DFT results

HSE gives MgBeGeSe4 (I-4) a theoretical Eg of 2.61 eV.

HSE gives cubic CsSnCl3 (Pm-3m) a theoretical Eg of 1.30 eV. In experiments on CsSnCl3 (Pm-3m), the band gap is 2.83 eV (cubic perovskite, powder, 300 K, UV-visible diffuse reflectance).

r²SCAN+rVV10 predicts that indium antimony telluride (Immm) has a theoretical Eg of 0.00 eV.

r²SCAN predicts that ScFeCoSn (F-43m) has a theoretical Eg of 0.00 eV.

HSE predicts that Al5AsO9 (Cmc2_1) has a theoretical Eg of 5.96 eV.

HSE predicts that cotunnite-type lead difluoride has a theoretical Eg of 5.48 eV. Experiment gives PbF2 (Fm-3m) a band gap of 5.84 eV (298 K, reflectance).

HSE predicts that calcium chloride iodide (P3m1) has a theoretical Eg of 4.98 eV.

HSE gives Ba(SeH)2 (Pnma) a theoretical Eg of 3.83 eV.

HSE predicts that GaSeBr (P3m1) has a theoretical Eg of 2.61 eV.

r²SCAN+rVV10 predicts that In2SiF6 (P-3m1) has a theoretical Eg of 4.09 eV.

DD-r²SCANH with spin-orbit coupling gives Hf3GeO8 (P1) a theoretical Eg of 6.88 eV.

HSE predicts that Hg2Sb4O5Br4 (C2/c) has a theoretical Eg of 2.94 eV.

r²SCAN predicts that Li21Nb3Ir2Te4 (P4/nmm) (spin-restricted) has a theoretical Eg of 0.00 eV.

HSE gives Ca2InSbSe4 (Cmmm) a theoretical Eg of 0.00 eV.

HSE predicts that cubic dirubidium selenide has a theoretical Eg of 2.72 eV.

HSE gives SnIF (Pnma) a theoretical Eg of 3.19 eV.

r²SCAN predicts that LiCdGaF6 (P312) has a theoretical Eg of 5.41 eV.

r²SCAN+rVV10 gives AgMo6Se8 Chevrel phase a theoretical Eg of 0.00 eV. Experiment gives it a band gap of 0 eV (Chevrel phase, a metal, no gap).

r²SCAN predicts that Sr2Pd2In (C2/c) has a theoretical Eg of 0.00 eV.

HSE gives K2Bi2Ta2WO12 (Pc) a theoretical Eg of 2.54 eV.

DD-r²SCANH with spin-orbit coupling gives aluminum orthotantalate (P2/c) a theoretical Eg of 6.28 eV.

HSE gives TeBr2Cl2 (C2/c) a theoretical Eg of 3.41 eV.

DD-r²SCANH with spin-orbit coupling predicts that Sr2ScO3Cl (P4/nmm) has a theoretical Eg of 6.92 eV.

r²SCAN gives SrInAl (Pnma) a theoretical Eg of 0.00 eV.